Simulation summary

formula  space group  case  method  remark  result  measured
(001)-oriented Au3Ag4 surface  No. 12  12.5 Å film  HISS  -  vacuum work function 4.39 eV  -
Y5SiSe4  I4/m  (100) surface, 4.5 Å film  MS1  -  D(E) averaged from about 0.2 eV below to about 0.2 eV above EF 0.438 states/eV per atom  -
ScAuGa  No. 62  -  LDA  -  D(E) averaged from about 0.4 eV below to about 0.4 eV above EF 0.569 states/eV per atom  -
YRh2PtB  No. 10  Hf atom occupying an Y lattice site (Hf(Y)), 1 in 6  r2SCAN  -  substitution energy E_sub 0.80 eV  -
MgCr2O4  No. 141  Pt atom occupying a Cr lattice site (Pt(Cr)), 1 in 8  HSE06  -  calculated widest band gap in the vicinity of the Fermi level 1.302 eV; calculated energy gap between occupied and unoccupied states 1.159 eV; total magnetic moment per cell 2 Bohr magnetons; maximum atom-resolved spin moment 2.887 Bohr magnetons  MgCr2O4 (Fd-3m): band gap 3.1 eV (nanostructure)
Cs3NaTe4  Immm  -  PBEsol  -  formation energy from the elements -0.78 eV/atom  -
Hf2VC3  I4/mmm  (110) surface, 9.0 Å film  rev-vdW-DF2  -  vacuum work function 4.12 eV  -
Cd2Si2As3P  No. 5  -  r2SCAN+D4  -  orientationally averaged effective hole mass (harmonic average) 0.195 m0  -
Hf2GaC  No. 194  Zn atom occupying a Ga lattice site (Zn(Ga)), 1 in 8  N12  -  D(E) averaged from about 0.4 eV below to about 0.4 eV above EF 0.384 states/eV per atom  -
ordered Cd0.375Hg0.625Se  No. 6  In atom occupying a Cd lattice site (In(Cd)) (site 1 of 3), 1 in 6  r2SCAN  -  lattice parameter a 7.583 Å; length of lattice vector b 4.386 Å; unit-cell edge length c 14.46 Å; mean dopant-site bond length (CN = 4) 2.644 Å; ΔV_atom/V_atom 1.012 %  -
Hg2ZnS2Se  No. 8  Te atom occupying a S lattice site (Te(S)) (site 4 of 4), 1 in 12  PBEsol  -  substitution energy E_sub 0.58 eV  -
GaGeSe  No. 166  -  HISS  -  calculated bandgap energy 1.40 eV  -
ordered In0.25Al0.75N  No. 4  P atom occupying a N lattice site (P(N)) (site 1 of 4), 1 in 16  HSE06  doubtful  substitution energy E_sub 2.63 eV  -
MgHgGe2As4  No. 5  -  HSE06  -  calculated bandgap energy 0.69 eV  -
Rb2PtTe2  C2/m  -  r2SCAN  -  lattice parameter a 9.107 Å; length of lattice vector b 10.77 Å; unit-cell edge length c 4.019 Å  -
IrCoSi  No. 129  Fe atom occupying an Ir lattice site (Fe(Ir)), 1 in 8  HSE06  doubtful: the cells may be in different spin or electronic states, so their differences needn't come from the stated change  D(E) averaged from about 0.4 eV below to about 0.4 eV above EF 0.176 states/eV per atom; total magnetic moment per cell 15.88 Bohr magnetons  -
In3Te4  No. 166  S atom occupying a Te lattice site (S(Te)) (3-fold site), 1 in 16  r2SCAN+D3(BJ)  -  D(E) averaged from about 0.4 eV below to about 0.4 eV above EF 0.221 states/eV per atom  -
Ta2NbMoSe8  No. 187  In atom occupying a Nb lattice site (In(Nb)), 1 in 4  MACE-MPA-0 (machine-learned potential)  doubtful: it includes the strain energy of another functional's geometry  substitution energy E_sub 3.26 eV  -
CaPd2In7  I4/mmm  (100) surface, 9.2 Å film  HSE12  -  vacuum work function 4.06 eV  -
Ti2CAs  R-3m  -  r2SCAN  -  cell volume per atom 13.4 Å3/atom  -
Hf2Ni9Sn  P4/mmm  -  r2SCAN  -  D(E) averaged from about 0.4 eV below to about 0.4 eV above EF 0.366 states/eV per atom  -
K2Hg2SO3Cl4  No. 11  neutral antisite S on the Hg sublattice (S(Hg)) (next to 2 Cl), 24-atom cell, from the pure elements  r2SCAN+D3(BJ)  doubtful: it includes the strain energy of another functional's geometry  energy of formation 2.92 eV  -
Hf2Nb2Ti3C7  R-3m  -  SevenNet-0 (machine-learned potential)  -  Hill shear modulus 143.6 GPa; polycrystalline Young's modulus (Hill) 365.5 GPa; C11 440.4 GPa; C12 157.5 GPa; C13 196.5 GPa; C33 426.0 GPa  -
Ba2Au3Si  No. 25  Zn atom occupying an Au lattice site (Zn(Au)) (next to 2 Si), 1 in 12  HISS  -  D(E) averaged from about 0.4 eV below to about 0.4 eV above EF 0.422 states/eV per atom  -
CaPtAl  -  (100) film, about 7 Å thick, with Ga for the outermost Al  r2SCAN  -  calculated bandgap energy 0.00 eV  -
Sc3GaN4  Cmmm  neutral N vacancy (next to 1 Ga and 5 Sc), 32-atom cell, from the pure elements  r2SCAN  -  energy of formation 3.96 eV  -
(010)-oriented Ag2GeS2Te surface  No. 44  11.9 Å film  r2SCAN+D3(BJ)  -  E_vac − E_CBM 4.56 eV  -
CuMnSeTe  No. 8  neutral missing Se atom (V(Se)), 32-atom cell  HISS  -  total magnetic moment per cell 1.619 Bohr magnetons; maximum atom-resolved spin moment 4.603 Bohr magnetons  -
In2Ga2AlN5  No. 8  -  HSE06  -  calculated widest band gap in the vicinity of the Fermi level 1.942 eV; calculated energy gap between occupied and unoccupied states 1.942 eV  -
SrCa2Ga2  I4/mmm  (100) surface, 7.3 Å film  r2SCAN+SOC  -  vacuum work function 2.86 eV  -
Sb4O7  P-1  -  PBEsol  -  onset of the high-absorption region (α ≥ 10/μm) 2.998 eV; reflectance at 589 nm 20.49 %; refractive index n (λ = 589 nm) 2.654; extinction coefficient at 589 nm 0.000; refractive index n (λ = 193 nm) 2.123; extinction coefficient at 193 nm 1.507  -
Zr3Ru4Ga  R-3m  neutral Ga-on-Ru antisite (14-fold site), 32-atom cell, from the pure elements  OFR2  doubtful: it includes the strain energy of another functional's geometry  energy of formation 0.35 eV  -